DFT (LDA) predicts that TiWO5 (#26) has a calculated smallest direct gap of 1.267 eV. Experiment gives La2TiO5 (Pnma) a = 10.97, b = 3.93, c = 11.37 Å (diffraction, on the paper's own axes). Experiment gives unstrained La2TiO5 (Pnma) a density of 5500 kg/m³, or 5.5 g/cm³. DFT (PBEsol) gives orthorhombic La2TiO5 ((001) plane strained biaxially by +1%) a lattice constant a of 11.07 Å, a lattice constant b of 3.941 Å, a lattice constant c of 11.21 Å, a density of 5.509 g/cm³, a mean distance to the nearest neighbour of 2.061 Å and a shortest distance from La to its first shell of neighbours of 2.354 Å. DFT (LDA) gives Ca2CdGeO5 (#25) (strained +1.5% in shear between [100] and [001]) a calculated band gap of 1.83 eV. PET-OMAD-S (machine-learned potential) gives La2CuAl (#123) (remark: doubtful: it relaxed to a cell whose proportions differ from the given one's by over 8%) a lowest optical phonon at the zone centre (negative if imaginary) of 74.35 cm⁻¹. PBEsol+U predicts that a 2D slab of CrSBr (uniaxial strain of -1.2% in the sheet plane, transverse to the shortest primitive vector) has an ionization energy of 6.38 eV. MACE-MPA-0 (machine-learned potential) gives tetragonal BaTiO3 (uniaxial strain ε = -0.5% along [001]) a lowest optical phonon at the zone centre (negative if imaginary) of -158.2 cm⁻¹. DFT (PBEsol) gives Bi2ScAlO6 (#123) (under 3 GPa pressure) a lattice constant a of 3.900 Å, a lattice constant c of 7.661 Å, a density of 8.349 g/cm³, a mean distance to the nearest neighbour of 2.051 Å, a shortest distance from Al to its first shell of neighbours of 1.794 Å and a longest distance from Al to its first shell of neighbours of 1.950 Å. DFT (PBEsol) gives Nb2TiVSe8 (#12) (biaxially strained by +1.5% in the (001) plane, cell otherwise fixed) a density of states within about 0.4 eV of the Fermi level of 0.599 states/eV per atom, a spin polarisation near the Fermi level of 30.06 %, a largest spin moment on one atom of 1.416 μB, an energy relative to the unstrained cell of 3.886 meV/atom and a mean in-plane stress, positive in tension of 2.140 GPa. Experiment gives unstrained CaB6 (Pm-3m) a volume of 10.17 Å³/atom (diffraction). DFT (PBE) predicts that CaB6 (#221) ((110) plane strained biaxially by +1.6%) has a volume of 10.4 Å³ per atom. DFT (r2SCAN) gives TiS (#187) a lowest optical phonon at the zone centre (negative if imaginary) of 323.5 cm⁻¹. DFT (PBEsol) gives Al3GaBi4 (#215) ((001) plane strained biaxially by +0.5%) a density of 6.386 g/cm³, a mean distance to the nearest neighbour of 2.750 Å, a shortest distance from Al to its first shell of neighbours of 2.752 Å, a longest distance from Al to its first shell of neighbours of 2.753 Å and a strain normal to the (001) plane of -0.565 %. DFT (PBE) gives ErNdFe12P7 (#174) a volume of 12.2 Å³ per atom. PET-OMAD-S (machine-learned potential) gives WMoSSe3 (P3m1) (remark: doubtful: it includes the strain energy of another functional's geometry) a formation energy of -0.71 eV per atom. DFT (PBEsol) predicts that PbSiGe2 (#160) has a volume of 26.0 Å³ per atom. DFT (PBEsol) gives Pb3Si3CGe5 (P3m1) (on the lattice of Sn3Si3CGe5) a density of states within about 0.4 eV of the Fermi level of 0.178 states/eV per atom. optB88-vdW gives ZrSSe (#10) (cell parameters taken from SnSSe) a calculated smallest direct gap of 0.621 eV. DFT (LDA) gives GeSc2Se2Te2 (#119) (remark: doubtful: the gap is so narrow that the bands may be crossed or inverted) a calculated band gap of 0.06 eV. DFT (LDA) predicts that RuO2 (#136) ((001) plane strained biaxially by +1.2%) has a density of states within about 0.2 eV of the Fermi level of 0.618 states/eV per atom. PBE+D3(BJ) gives CsPbBr2I (Imma) (C2/m order) a hole mass (harmonic mean over directions) of 0.140 m_e. DFT (PBEsol) gives In3Ga2Sb5 (#160) ((0001) plane strained biaxially by -0.75%) an energy relative to the unstrained cell of 1.115 meV/atom and a mean in-plane stress, positive in tension of -0.723 GPa. HSE06@PBE gives ZrCl4 (P2/c) (-1% uniaxial strain along [100]) a calculated band gap of 5.18 eV. DFT (PBE) predicts that a 2D slab of GeSe (both in-plane lattice constants changed by -2%) has a lowest optical phonon at the zone centre (negative if imaginary) of 78.21 cm⁻¹. MACE-MPA-0 (machine-learned potential) predicts that ZrRuSi (P-62m) has a formation energy of -0.95 eV per atom. PET-OMat-S (machine-learned potential) predicts that cubic Ag2O (Pn-3m) (-1% biaxial strain in the (001) plane) has an energy relative to the unstrained cell of -0.094 meV/atom and a mean in-plane stress, positive in tension of 0.079 GPa. DFT (PBE) gives ZnMgFeH6 (#216) (remark: doubtful) a hole mass (harmonic mean over directions) of 7.430 m_e. DFT (r2SCAN) gives In2Al2PAs3 (Pm) an electron effective mass of 0.21 electron masses. r²SCAN+rVV10 gives CuBiBr2I2 (#10) (under 1.5 GPa pressure) a calculated smallest direct gap of 0.590 eV. DFT (PBE) gives CuZn (R-3m) a density of states within about 0.2 eV of the Fermi level of 0.272 states/eV per atom. DFT (PBE) gives GaAlAs2 (#156) a formation energy of -0.41 eV per atom. WC predicts that HfWO5 (Pmn21) has an electron effective mass of 0.80 electron masses. DFT (PBEsol) gives GeSi9C2 (Cm) (-1.5% biaxial strain in the (010) plane) a density of states within about 0.4 eV of the Fermi level of 0.128 states/eV per atom, an energy relative to the unstrained cell of 5.478 meV/atom and a mean in-plane stress, positive in tension of -3.533 GPa. DFT (r2SCAN) predicts that orthorhombic LaScO3 (+4.5% [100] uniaxial strain, lateral dimensions fixed) has a lowest optical phonon at the zone centre (negative if imaginary) of 83.72 cm⁻¹.